SnAl4Co5 (P4/mmm) by DFT-LDA => volume 12 Å³/atom
rock-salt TaC (Fm-3m), +1.6% biaxial strain in the (001) plane, other dimensions held by MACE-MPA-0 (machine-learned potential) (remark: without LO-TO splitting) => highest zone-center phonon frequency 425 cm-1
Mn2Co3 (R-3m) by PET-OMat-S (machine-learned potential) => bulk modulus 130 GPa
Ta3WS8 (P-6m2), using the WTa3Se8 cell parameters by rev-vdW-DF2 => calculated band gap 0.0 eV
GaFe2AgTe4 (Fmm2) by DFT (PBEsol) (remark: not the ground state) => net magnetic moment 0.8 μB/atom
CO2 (P42/mnm), at 0.5 GPa by HSE06+D3 (remark: doubtful) => hole mass (harmonic mean over directions) 3.079 m_e
wurtz-stannite ZnCu2GeSe4, +1.6% (100) biaxial strain, out-of-plane dimension fixed by PET-OMAD-S (machine-learned potential) => energy relative to the unstrained cell 5.033 meV/atom, mean in-plane stress, positive in tension 2.291 GPa
RuGe (C2/m), +2% uniaxial strain along [001], other dimensions held by DFT (PBEsol) => density of states within about 0.2 eV of the Fermi level 0.763 states/eV per atom
chalcopyrite CdGeAs2 (I-42d), +0.75% biaxial strain in the (110) plane by PET-OMat-S (machine-learned potential) => energy relative to the unstrained cell 0.910 meV/atom, mean in-plane stress, positive in tension 0.724 GPa
InPd2Hf (P4/mmm), (001) plane strained biaxially by +0.8% by HSEsol+SOC => calculated band gap 0.0 eV; vs experiment: unstrained InPd2Hf (Heusler, Fm-3m): band gap = 0 eV (a metal, no gap)
In3AlRh2Ir2Fe4Hf4 (Fmm2) by DFT (PBEsol) => formation energy -0.5 eV/atom
InPbCsCl6 (P312), (0001) plane strained biaxially by +0.75% by DFT (PBEsol) => energy relative to the unstrained cell 0.306 meV/atom, mean in-plane stress, positive in tension 0.197 GPa
SnCuBaF6 (C2) by LDA+U => largest spin moment on one atom 0.777 μB
RbCN (R3m) by r2SCAN meta-GGA => hole mass (harmonic mean over directions) 2.659 m_e
HfSiO4 (Cmmm), +2.4% biaxial strain in the (010) plane by HSE06 hybrid DFT => calculated smallest direct gap 3.407 eV, hole mass (harmonic mean over directions) 1.573 m_e, mean in-plane stress, positive in tension 17.67 GPa
Co4Pt3Fe4Mn (Pmmm) by PBEsol+DMFT => largest lasting moment of a d shell in the paramagnet 3.722 μB, largest instantaneous moment of a d shell 3.861 μB
ZnHg3Cd2S6 (P3m1) by PET-OMat-S (machine-learned potential) => shear modulus (Hill average) 17.73 GPa, Young's modulus (Hill average) 47.87 GPa, elastic constant C11 74.90 GPa, elastic constant C12 42.39 GPa, elastic constant C13 38.18 GPa, elastic constant C33 92.38 GPa
Pb2Ag2Sr (P4/nmm) by r2SCAN+rVV10+SOC => volume 27 Å³/atom
CuCa3N2O (P4/mmm), +2% [001] uniaxial strain by r2SCAN+D3(BJ) => calculated band gap 0.0 eV
Ga2Co4FeMn (R-3m), R-3m configuration, 100% heteroatomic pairs by BEEF-vdW => net magnetic moment 1.1 μB/atom
Fe2As2O7 (P21/c) by HSE06 hybrid DFT (remark: doubtful) => calculated band gap 1.4 eV
ZnLiNaS2 (P3m1), (0001) plane strained biaxially by +1.5% by r2SCAN meta-GGA => calculated band gap 2.4 eV; vs experiment: unstrained ZnLiNaS2 (alloy, P-3m1): band gap = 3.41 eV (UV-Vis transmission)
KGeO (I4/mmm) by DFT-LDA => density of states within about 0.2 eV of the Fermi level 0.333 states/eV per atom
BiIn2Cu2Co2Sb (P1), P1 configuration, 67% heteroatomic pairs by DFT (PBEsol) => formation energy 0.1 eV/atom